Computed values

InAl (P4/mmm, no. 123) by LDA (remark: doubtful: it includes the strain energy of another functional's geometry) → energy of mixing from Al and In in the Fm-3m structure 148.5 meV/atom
PbCdNa2 (F-43m, no. 216), neutral Cd vacancy, 32-atom cell, from the pure elements by PBE+D3(BJ) (remark: doubtful: it includes the strain energy of another functional's geometry) → defect formation energy 0.9 eV
beta-MnO2 (P42/mnm), (001) surface, 5.8 Å film by GGA-PBE (remark: not the ground state) → mean distance to the nearest neighbour 1.785 Å, distance between the film's outermost nuclei 4.523 Å, shortest distance between two atoms 1.750 Å
InAlO3 (R3c), Ga substituting for Al, 1 in 8 by LDA → lattice constant a 5.125 Å, lattice constant c 13.27 Å, mean distance from the doped site to its 6 nearest neighbours 1.980 Å, change in volume per atom 1.078 %
MnCrO4 (Cmmm, no. 65), neutral O vacancy (next to 2 Cr and 1 Mn), 24-atom cell, from the pure elements by GGA-PBEsol → defect formation energy 3.2 eV
theta-aluminum(III) oxide, neutral interstitial O, 30-atom cell by r²SCAN → largest shift of a host atom 0.339 Å
vacancy-ordered double perovskite cesium hexachlorotungstate(IV), (111) slab, 12.2 Å film by GGA-PBEsol (remark: doubtful: the average over energy may be far from the value at the Fermi level itself, and can even change the other way) → density of states within about 0.2 eV of the Fermi level 1.507 states/eV per atom
barium orthoplumbate (Pbam, no. 55) by HSE06@PBE → calculated band gap 2.3 eV [experimental value: Ba2PbO4 (tetragonal, I4/mmm): band gap 1.7 eV (powder)]
Al10WNb (P312, no. 149), neutral Nb on the Al site (site 1 of 5), 36-atom cell by LDA → density of states within about 0.4 eV of the Fermi level 0.255 states/eV per atom
ZnMg4O5 (R-3m, no. 166), F on the O site (site 3 of 3), 20% F by GGA-PBEsol → lattice constant a 2.974 Å, mean distance from the doped site to its 6 nearest neighbours 2.378 Å
Bi2Sb2STe4Se (Cm, no. 8) by r²SCAN (remark: doubtful: it includes the strain energy of another functional's geometry) → energy of mixing from Bi2Sb2STe5 and Bi2Sb2SSe5 in the C2/m structure 2.304 meV/atom
orthorhombic molybdenum hemicarbide by GGA-PBE → density of states within about 0.4 eV of the Fermi level 0.558 states/eV per atom
Ta2Te3S (P3m1, no. 156) by PBE+D3(BJ) → density of states within about 0.4 eV of the Fermi level 0.578 states/eV per atom
CuLiBr2 (P-4m2, no. 115), sheet, 2 layers by PBE+D3(BJ)+SOC → ionization potential 5.4 eV
NiMnP (P-62m, no. 189), S on the P site (next to 6 Mn and 3 Ni), 1 in 9 by GGA-PBE → density of states within about 0.4 eV of the Fermi level 0.685 states/eV per atom, spin polarisation near the Fermi level -35.47 %, net spin moment of the cell 21.79 μB, largest spin moment on one atom 2.426 μB
Ti2Cl3Br3 (R3, no. 146), sheet, 2 layers by r²SCAN+D3(BJ)-ATM (remark: doubtful: the run may have ended in a false, metastable or unconverged electronic or spin state) → work function 5.4 eV